DFT results

Q: What does PET-OMAD-S (machine-learned potential) give for In2AlGaAs2Sb2 (Pm)?
A: The V/N is 28 Å³ per atom.

Task: estimate the r2SCAN result for KScS₂ (P-3m1).
Answer: V/N 23 Å³ per atom
In experiments on KScS2 (R-3m), the volume is 22.76 Å³/atom (292 K, diffraction).

Q: What does PBEsol give for Nb₃Rh (Pm-3n)?
A: The V/N is 17 Å³ per atom.
As measured, it has a volume of 16.73 Å³/atom (diffraction).

Q: What does PBEsol give for Cd₂ZnO₃ (Cc) (under 2.5 GPa)?
A: The V/N is 14 Å³ per atom.

Task: estimate the mBEEF result for Zn₂SiO₄ (I-42m) (-0.5% axial strain in the [001] direction).
Answer: V/N 13 Å³ per atom
Measurements on unstrained Zn2SiO4 (R-3) find a volume of 12.52 Å³/atom (diffraction).

Q: What does PET-MAD-S 1.6 (machine-learned potential) give for SrCaF₄ (I4₁/amd)?
A: The V/N is 15 Å³ per atom.

Task: estimate the r2SCAN+SOC result for AgTlGeBr₆ (P312).
Answer: V/N 33 Å³ per atom

Q: What does PET-OMat-S (machine-learned potential) give for ZrCu₂Ni₂Ga (Imm2) ((001)-plane biaxial strain: -0.5%)?
A: The V/N is 13 Å³ per atom.

Task: estimate the PET-MAD-S 1.6 (machine-learned potential) result for SiO₂ (I-42d).
Answer: V/N 15 Å³ per atom
Experiment gives SiO2 (P3121) a volume of 12.62 Å³/atom (diffraction).

Q: What does PET-MAD-S 1.6+D3(BJ) (machine-learned potential) give for Cd₃Zn₃SeTe₅ (P3m1)?
A: The V/N is 30 Å³ per atom.

Q: What does LDA give for rutile VO₂?
A: The V/N is 9 Å³ per atom.
Experiment gives it a volume of 9.77 Å³/atom (diffraction).

Q: What does PET-MAD-S 1.6 (machine-learned potential) give for In₃Ga₂P₅ (Imm2)?
A: The V/N is 23 Å³ per atom.

Task: estimate the HSE06 result for Au₄MnCu (P2/m).
Answer: V/N 17 Å³ per atom

Task: estimate the PBEsol result for Nb₂Co (I4/mcm) ((110)-plane biaxial strain: +3%).
Answer: V/N 15 Å³ per atom

Q: What does BLYP give for AlB₃N₄ (P-4m2) (under 6 GPa)?
A: The V/N is 7 Å³ per atom.

Q: What does HSE06 give for orthorhombic perovskite LaScO₃?
A: The V/N is 13 Å³ per atom.
As measured, it has a volume of 13.31 Å³/atom (diffraction).